Simulation summary

Formula & Symmetry & Case & Theory & Remark & Result & lab value \\
\hline
rhombohedral Bi & - & - & LDA & - & calculated band gap 0.00 eV & smallest direct gap = 0.01 eV (0 K, L-point gap of a semimetal, indirect band overlap) \\
Nb2PdS6 & C2/m, monoclinic & two-dimensional crystal, 2 layers & LDA & - & work function Φ 5.96 eV & - \\
Co3Ti3SiGe2 & P-6, hexagonal & - & PET-OMat-S (machine-learned potential) & - & atomic volume 13.5 Å³ per atom & - \\
W2Ga5 & P4/mbm & (100) surface, 13.6 Å film & PBEsol & - & mean nearest-neighbour (NN) spacing 2.623 Å; film thickness t from the outermost nuclear positions 12.78 Å; shortest interatomic contact 2.501 Å & - \\
SnGeSi14 & P-42m, tetragonal & Al atom occupying a Si lattice site (site 1 of 5), 1 in 28 & PBE & - & energy of substitution 0.65 eV & - \\
orthorhombic Ag2SO4 & Fddd & (010) surface, 8.5 Å film & LDA & - & calculated band gap 1.24 eV & Ag2SO4 (Fddd): optical gap = 3.86 eV (at room temperature, by diffuse reflectance, on a polycrystalline sample) \\
Ti2Nb2CN3 & I4/mmm, tetragonal & - & MACE-MPA-0 (machine-learned potential) & - & formation energy from the elements -1.22 eV/atom & - \\
TaAgO3 & R-3c, rhombohedral & Mo atom occupying a Ta lattice site, 1 in 8 & PBEsol & - & lattice parameter a 5.467 Å; c 13.78 Å; mean dopant-site bond length (CN = 6) 1.953 Å; volume change per atom -0.527 % & - \\
Ta3Hf2C5 & C2/m, monoclinic & - & PBE & - & density of states within about 0.4 eV of the Fermi energy 0.257 states/eV per atom & - \\
NbYBe2Si2 & P-3m1, trigonal & - & PBE & - & lowest optical-branch frequency at the BZ center (negative for an imaginary mode) 165.2 1/cm & - \\
AlB3P2Sb2 & Cmm2, orthorhombic & neutral vacancy on the Al sublattice, 32-atom cell & PBEsol & - & density of states within about 0.4 eV of the Fermi energy 0.166 states/eV per atom & - \\
PdSi (001) & P4/nmm, tetragonal & 20.1 Å film & PBE & doubtful & density of states within about 0.2 eV of the Fermi energy 0.274 states/eV per atom & - \\
WGeSi (100) & I4mm, tetragonal & 6.5 Å film & optB86b-vdW & - & work function Φ 5.02 eV & - \\
RuSrBaO4 (100) & I4mm, tetragonal & 5.8 Å film & PW91 & - & work function Φ 2.85 eV & - \\
δ-TiH2 & - & - & r2SCAN & - & density of states within about 0.4 eV of the Fermi energy 0.439 states/eV per atom & - \\
Ni3TeO6 & R3, rhombohedral & vanadium atom occupying a Te lattice site, 1 in 4 & r2SCAN & not the ground state & lattice parameter a 5.056 Å; c 13.71 Å; mean dopant-site bond length (CN = 6) 1.916 Å; volume change per atom -2.227 % & - \\
CoNiSi2 & Pmc21 & (010) surface, 11.6 Å film & LDA & - & density of states within about 0.2 eV of the Fermi energy 0.502 states/eV per atom & - \\
ZnCdO2 & R3m, rhombohedral & - & PBEsol & - & lattice parameter a 3.355 Å; c 16.96 Å; D_calc 6.319 g/cc; mean nearest-neighbour (NN) spacing 2.012 Å; mean interatomic distance between cadmium and its 4 nearest neighbouring atoms 2.162 Å & - \\
NiCoTi2Si2 & P2_1/m, monoclinic & - & r2SCAN & - & density of states within about 0.4 eV of the Fermi energy 0.651 states/eV per atom & - \\
Ga2In2PAs3 (11-20) & R3m, rhombohedral & 6.1 Å film & PET-MAD-S 1.6 (machine-learned potential) & - & surface formation energy 0.63 J/m^2 & - \\
CuScP2 & P4/nmm, tetragonal & - & PBE & - & density of states within about 0.2 eV of the Fermi energy 0.212 states/eV per atom & - \\
Nb2Ta2C3 & R3m, rhombohedral & vanadium atom occupying a Ta lattice site (3-fold site), 1 in 8 & r2SCAN & - & energy of substitution 0.38 eV & - \\
Ga3InSb3As & Amm2, orthorhombic & neutral vacancy on the Sb sublattice (next to 2 Ga and 2 In), 32-atom cell & r2SCAN & doubtful & total spin magnetic moment of the cell 0.111 μB; maximum site-projected spin moment 0.009 μB & - \\
Ga3PdLa (100) & I-4m2, tetragonal & 8.5 Å film & LDA & - & mean nearest-neighbour (NN) spacing 2.592 Å; film thickness t from the outermost nuclear positions 7.040 Å; shortest interatomic contact 2.443 Å & - \\